Calculated properties

| Formula | Symmetry | Case | Method | Remark | Volume [Å^3/atom] | experiment |
|---|---|---|---|---|---|---|
| Y2CoTiO6 | P4/mmm | - | MACE-MPA-0 (machine-learned potential) | - | 12 | - |
| SnReS3Te | P3m1 | - | PBE+D3(BJ) | - | 22 | - |
| TiGeO4 | P21/c | -4.5% uniaxial strain along [100] | GGA-PBEsol | - | 10 | - |
| InNaO | P4/mmm | - | SevenNet-0 (machine-learned potential) | - | 17 | - |
| SiGe | Pmm2 | - | PBE+SOC | - | 22 | - |
| W2Mo | I4/mmm | - | GGA-PBEsol | - | 16 | - |
| Y2O3 | R-3c | - | SevenNet-l3i5 (machine-learned potential) | - | 15 | Y2O3 (Ia-3): volume 14.87 Å³/atom (diffraction) |
| HfWO5 | Pmm2 | under biaxial strain of +2% in the (001) plane | r2SCAN meta-GGA | - | 15 | - |
| Y3Sc2InN6 | P3m1 | - | PET-OMat-S (machine-learned potential) | - | 13 | - |
| body-centered cubic Pb | - | - | PET-OMAD-S (machine-learned potential) | - | 30 | Pb (Fm-3m): volume 30.32 Å³/atom (diffraction) |
| Th2N2BrCl | P21/m | under biaxial strain of -3% in the (001) plane | r2SCAN+rVV10 | - | 19 | - |
| YSiGeNbS8 | I-4m2 | - | GGA-PBE | - | 22 | - |
| cubic MgTi2O4 | - | under biaxial strain of -2.4% in the (001) plane | r2SCAN meta-GGA | - | 11 | - |
| Nb3CrC2N2 | Cm | - | PET-OMat-S (machine-learned potential) | - | 11 | - |
| AuCdSn2 | P-3m1 | -3% biaxial strain in the (10-10) plane | GGA-PBEsol | - | 24 | - |
| PbZnSeTe | R3m | - | PET-OMat-S (machine-learned potential) | - | 29 | - |
| CoNi2Ge6 | Immm | - | GGA-PBEsol | - | 15 | - |
| TaNbO5 | P1 | P1 ordered phase, 33% dissimilar pairs | optB88-vdW | doubtful: the cells may differ in a second way, such as a distortion that only some of them made, so their differences needn't come from the stated change | 14 | - |
| Mo4Ag | I4/mmm | - | SevenNet-l3i5 (machine-learned potential) | - | 17 | - |
| PtCu | C2/m | R-3m-ordered | MEAM (force field) | - | 14 | - |
| TaMoO4 | Cmmm | - | GGA-PBEsol | - | 11 | - |
| Nb3Mo3PtAl | R3 | - | PW91 | - | 17 | - |
| Co2PdNi | R-3m | - | MACE-MPA-0 (machine-learned potential) | - | 12 | - |
| CdAs | Pbca | - | GGA-PBE | - | 25 | - |